First-principles data

2H-WS2 (space group P63/mmc, no. 194), -2.25% uniaxial strain along [11-20] / SevenNet-l3i5+D3(BJ) (machine-learned potential) / energy relative to the unstrained cell: 4.745 meV/atom / uniaxial stress, positive in tension: -3.913 GPa
SnHfS2Se2, 2D form, +1.6% biaxial strain in its plane / PBE / energy relative to the unstrained cell: 4.214 meV/atom / mean in-plane stress, positive in tension: 1.107 N/m
triclinic Sn4SiGe3N8 (space group P1, no. 1) / PBE / density: 5.134 g/cm³ / mean distance to the nearest neighbour: 1.902 Å / lattice constant a: 5.471 Å / lattice constant b: 6.384 Å / lattice constant c: 7.986 Å / mean distance from the Sn site to its 4 nearest neighbours: 2.506 Å
monoclinic CoOsSb4 (space group P2/m, no. 10), -1% biaxial strain in the (001) plane / PBE (remark: doubtful) / density of states within about 0.2 eV of the Fermi level: 0.161 states/eV per atom
PtPdNi2Ge4 (space group Pm), +2% biaxial strain in the (001) plane, other dimensions held / PBE / density of states within about 0.2 eV of the Fermi level: 0.324 states/eV per atom / energy relative to the unstrained cell: 10.90 meV/atom / mean in-plane stress, positive in tension: 5.313 GPa
tetragonal ScTiLa2O6 (space group P4/mmm, no. 123) / PBE (remark: doubtful: it includes the strain energy of another functional's geometry) / energy of formation: -3.24 eV per atom
monoclinic Ta3Hf2V3C8 (space group Pm, no. 6), +2% biaxial strain in the (100) plane / PBEsol / density of states within about 0.4 eV of the Fermi level: 0.476 states/eV per atom / energy relative to the unstrained cell: 17.38 meV/atom / mean in-plane stress, positive in tension: 12.43 GPa
rhombohedral CsAsF6 (space group R-3, no. 148) / PBE0 / calculated smallest direct gap: 8.219 eV
orthorhombic Ti2LaKO6 (space group Amm2, no. 38), +1% biaxial strain in the (001) plane / PBEsol / volume: 11.9 Å³ per atom
orthorhombic MoW2TaS8 (space group Pmm2, no. 25), +6.75% shear strain between [100] and [001] / LDA / density of states within about 0.4 eV of the Fermi level: 0.220 states/eV per atom
low quartz (SiO2) / PBEsol / energy of formation: -2.86 eV per atom [experimental value: formation enthalpy = -910.7 kJ/mol (alpha quartz, single crystal, 298.15 K)]
monoclinic AlSe (space group C2/m, no. 12) / r2SCAN+D3(BJ) / volume: 26.2 Å³ per atom
rock-salt CdS, +1.5% biaxial strain in the (001) plane / MACE-MPA-0 (machine-learned potential) (remark: without LO-TO splitting) / top optical phonon: 152 cm⁻¹ [experimental value: CdS (F-43m): highest zone-centre phonon = 246 cm⁻¹ (film, 4.1 nm, 100 K, in situ resonant Raman)]
trigonal Zn2CdMgS4 (space group P3m1, no. 156), -1.5% uniaxial strain along [0001] / PBEsol / calculated smallest direct gap: 1.658 eV
tetragonal AuCs2AsI6 (space group P4/mmm, no. 123) / PBEsol / volume: 38.3 Å³ per atom
hexagonal CrMoS4 (space group P-6m2, no. 187), -1.2% biaxial strain in the (0001) plane / r2SCAN+rVV10 / volume: 16.9 Å³ per atom
orthorhombic TiSi3O8 (space group Immm, no. 71), on the lattice of SnSi3O8 / PBE / calculated band gap: 1.54 eV
IrPtGe2 (space group Pmn21), -0.8% biaxial strain in the (001) plane / r2SCAN / density of states within about 0.2 eV of the Fermi level: 0.136 states/eV per atom / energy relative to the unstrained cell: 2.080 meV/atom / mean in-plane stress, positive in tension: -2.604 GPa
orthorhombic CaSrH4 (space group Pmn21, no. 31) / SevenNet-l3i5 (machine-learned potential) / volume: 13.4 Å³ per atom
monoclinic NbTa3Hf2C6 (space group Pm, no. 6), -1% biaxial strain in the (001) plane / MACE-MPA-0 (machine-learned potential) / volume: 11.4 Å³ per atom
GeSiO4 (space group C2), -1.6% biaxial strain in the (001) plane / PBE / calculated band gap: 4.08 eV
antifluorite Mg2Sn (space group Fm-3m) / LDA / volume: 25.0 Å³ per atom [experimental value: volume = 25.80 Å³/atom (diffraction)]
NaCl-type LuS / PBE+D3 / energy of formation: -2.02 eV per atom [experimental value: formation enthalpy = -416.6 kJ/mol (powder, 298 K, Knudsen effusion mass spectrometry with Gibbs-Duhem integration)]
monoclinic NiPt2TiSi4 (space group Pm, no. 6), +1% biaxial strain in the (010) plane / PBEsol / lattice constant a: 5.520 Å / lattice constant b: 3.429 Å / lattice constant c: 6.100 Å / density: 8.759 g/cm³ / mean distance to the nearest neighbour: 2.403 Å / shortest distance from Ni to its first shell of neighbours: 2.351 Å